H1 La1 O1 (F4̄3m, No. 216) by HSE12 -> cell volume per atom 15.0 Å³ per atom
α-rhombohedral B, -1.2% biaxial strain in the (0001) plane by r2SCAN -> cell volume per atom 7.1 Å³ per atom [experimental value: unstrained B (R-3m): volume 7.32 Å³/atom (diffraction)]
YPd4CuGa2 (P4/mmm) by PBEsol -> density of states N(E) averaged over approximately E_F ± 0.2 eV 0.528 states/eV per atom
As1 Be2 P1 Sr1 (I4mm, No. 107) by HSE06 -> cell volume per atom 17.5 Å³ per atom